| Formula | Space group | Case | Method | Remark | Result | expt. |
|---|---|---|---|---|---|---|
| MnFeCoNi (11-20) | P3m1, No. 156 | 4.9-Å-thick slab | DFT (r2SCAN) | doubtful | surface energy 1.86 J/m2 | - |
| Ge9C | Imm2 | (100) surface, 5.8 Å film | WC | - | density of states within about 0.2 eV of the Fermi level 0.373 states/eV per atom | - |
| RhPdBi4 | P4/mmm | - | PET-MAD-S 1.6 (machine-learned potential) | - | energy of formation -0.19 eV/atom | - |
| ScHf2ZrN4 | P2/m | neutral Hf-on-Sc antisite, 32-atom cell, from the pure elements | PET-OMat-S (machine-learned potential) | - | defect formation energy 0.63 eV | - |
| HfZrRe4 | P63mc | - | DFT-PBEsol | - | energy of formation -0.36 eV/atom | - |
| NiTaO4 (110) | I4_1md, No. 109 | 4.6-Å-thick slab | hybrid DFT (HSE06) | - | electron affinity 6.15 eV | - |
| CaCoMnGe2 | I-4m2, No. 119 | - | DFT (r2SCAN) | doubtful | density of states within about 0.4 eV of the Fermi level 0.410 states/eV per atom; spin polarisation near the Fermi level 12.79 %; largest spin moment on one atom 3.488 μB | - |
| LuAuSi | P-6m2, No. 187 | gallium dopant on a silicon site (Ga_Si), 1 in every 8 substituted | DFT-PBEsol | - | density of states within about 0.4 eV of the Fermi level 0.211 states/eV per atom | - |
| Hf3ZrTi2N6 | P1 | neutral Hf vacancy (site 2 of 3), 36-atom cell | hybrid DFT (HSE06) | - | density of states within about 0.4 eV of the Fermi level 0.239 states/eV per atom | - |
| ordered PbS0.5Se0.5 (010) | Fmmm, No. 69 | 15.0-Å-thick slab | DFT (r2SCAN) | - | mean distance to the nearest neighbour 2.890 Å; distance between the film's outermost nuclei 12.14 Å; shortest distance between two atoms 2.786 Å | - |
| beta-quartz silica | - | - | MACE-MPA-0 (machine-learned potential) | - | volume 14.0 Å³/atom | volume = 13.23 Å³/atom (diffraction) |
| FeCo2Ga | Fm-3m | - | MS-PBEl | - | density of states within about 0.4 eV of the Fermi level 0.380 states/eV per atom; spin polarisation near the Fermi level 13.59 %; largest spin moment on one atom 2.808 μB | - |